disodium peroxide (space group Immm, orthorhombic) was studied in r²SCAN+D3(BJ), where its volume equals 12.8 Å³ per atom. Measurements on NaO (P-62m) find a volume of 12.48 Å³/atom (diffraction).
Within PBEsol, ilmenite NaSbO3 (space group R-3) is found to have a volume of 13.2 Å³ per atom. When it is measured, the volume is 12.92 Å³/atom (diffraction).
Within PBEsol, MoRu₅ (space group P3̄m1, trigonal) is found to have a volume of 13.7 Å³ per atom.
Within PBEsol, Al₂FeLa₃O₉ (space group P4/mmm, tetragonal) (+1.6% biaxial strain parallel to (001)) is found to have a volume of 11.0 Å³ per atom.